Simulation summary

At the DFT-LDA level, C₆H₂B₂Cl₂Se₄ (P1̄) (biaxial ε∥ = -3%, (001) plane) (remark: doubtful) shows an orientationally averaged effective hole mass (harmonic average) of 2.095 m_e.

At the optB86b-vdW level, NiVSb₂ (P6₃/mmc) shows a DOS within ~0.2 eV of EF of 0.710 states/eV per atom.

According to vdW-DF-C09, NaBaHgBi (F4̄3m) has a conduction-band effective mass of 0.33 m_e.

According to GGA-PBEsol, ordered Mg₀.₅Hg₀.₂₅Zn₀.₂₅S (R3m) (R3m ordering, 20% unlike pairs) has a calculated VBM–CBM gap of 1.02 eV.

At the r²SCAN level, MoPt₃Si₂ (P4/mmm) shows a K0 of 238 GPa.

According to HISS, Pd₃CuIn₂ (P3m1) has a calculated VBM–CBM gap of 0.00 eV.

At the GGA-PBEsol level, Pd5ZnBi (P4/mmm) (+2% biaxial strain in the (001) plane) (remark: doubtful) shows a DOS within ~0.2 eV of EF of 0.605 states/eV per atom and an E_strained − E_unstrained of 4.293 meV per atom.

At the r²SCAN level, monoclinic NiCo2Se4 (C2/m) shows an atomic volume of 16.4 Å3/atom.

According to HSE, triclinic silver dimolybdate (biaxial ε∥ = -1%, (100) plane) has an atomic volume of 14.2 Å3/atom. In the lab, unstrained Ag2Mo2O7 (P-1) shows a volume of 13.36 Å³/atom (diffraction).

According to HSE, Ti₂WB₂ (P4/mbm) has a DOS within ~0.2 eV of EF of 0.329 states/eV per atom, an arithmetic mean of the Voigt and Reuss shear moduli of 190.1 GPa, a Hill Young's modulus EH of 455.5 GPa, an elastic stiffness c11 of 529.6 GPa, an elastic stiffness c12 of 131.3 GPa and an elastic stiffness c13 of 126.0 GPa.

At the MGGAC level, BaBF5 (Pmn21) shows a median of the optical transition energies of 18.53 eV.

According to MS2, Zr4Ag3Pd5Sn4 (P-43m) has a DOS within ~0.4 eV of EF of 0.330 states/eV per atom.